PET-OMat-S (machine-learned potential) predicts that a neutral N vacancy in GeSi2N4 (space group I-42d) (pure-element reservoirs, 28-atom supercell) has an E_f of 3.66 eV.

DFT (LDA) predicts that KSbS2 (space group C2/c) has an atomic volume of 26.9 A^3/atom.

PET-OMat-S (machine-learned potential) gives aluminum nitride (space group F-43m) a Hill shear modulus of 125.3 GPa, an E_Hill of 308.1 GPa, a single-crystal elastic constant C11 of 289.4 GPa, a single-crystal elastic constant C12 of 140.2 GPa, a single-crystal elastic constant C44 of 177.3 GPa and a Poisson's ratio (Hill) of 0.230. In the lab, AlN (P63mc) shows a shear modulus of 128 GPa (isotropic average), a Young's modulus of 308 GPa (ceramic, 298 K, dense) and a Poisson's ratio of 0.238 (ceramic, hot pressed, 1% porosity).

DFT-PBE predicts that a neutral Zn vacancy in LiZn (space group P4/mmm) (in the zinc-rich limit, using a cell of 32 atoms) (remark: doubtful: it includes the strain energy of another functional's geometry) has an E_f of 0.41 eV.

HSE06@PBE predicts that a (110)-oriented surface of tetragonal silver gallium sulfide (10.0 Å thick) has a calculated min. direct gap of 2.827 eV. When bulk AgGaS2 (I-42d) is measured, the band gap is 2.7 eV.

DFT-r2SCAN gives a (001)-oriented surface of NiAsSe (space group P2_13) (11.8 Å thick) a mean density of states in a window of roughly ±0.2 eV centred on EF of 0.460 states/eV per atom.

DFT-PBEsol predicts that a neutral Se vacancy in Mg2Zn2S3Se (space group P3m1) (pure-element reservoirs, 32-atom supercell) has an E_f of 3.59 eV.

DFT-PBEsol gives a neutral Si vacancy (site 1 of 3) in SnSi3Ge4 (space group P3m1) (32-site supercell) a mean density of states in a window of roughly ±0.4 eV centred on EF of 0.189 states/eV per atom.

PET-MAD-S 1.6+D3(BJ) (machine-learned potential) predicts that a sheet of InGaO2 (space group R3m) (2 layers) has an energy of cleavage of 0.62 J/m2.

HSE06@PBE gives a (110)-oriented surface of NbNO (space group I4_1md) (7.0 Å thick) a calculated min. direct gap of 3.337 eV. Experimentally, NbNO (P21/c) has a band gap of 2.1 eV (film).

PET-OMat-S (machine-learned potential) predicts that Hf2ZrTi3C2N4 (space group Amm2) has a formation energy per atom of -1.50 eV per atom.

DFT-PBEsol predicts that a (11-20)-oriented surface of MgPb (space group R-3m) (7.1 Å thick) has a calculated band-gap energy of 0.00 eV.

DFT (LDA) gives Sn-site Ga (next to 5 S and 1 Se) in SnSSe (space group P1) (substituted fraction x = 1/8) (remark: doubtful: it includes the strain energy of another functional's geometry) a substitutional energy of 0.39 eV.

MACE-MPA-0 (machine-learned potential) gives H substituting for O (4-fold site) in YNbO4 (space group P2/c) (1 in 16) a substitutional energy of 4.35 eV.

DFT-PBEsol predicts that a (010)-oriented surface of TiVSi4 (space group Amm2) (5.2 Å thick) has a surface energy per unit area of 2.15 J/m2.

PBE+D3(BJ) predicts that phosphorus (space group Cmce) has a mean density of states in a window of roughly ±0.4 eV centred on EF of 0.082 states/eV per atom.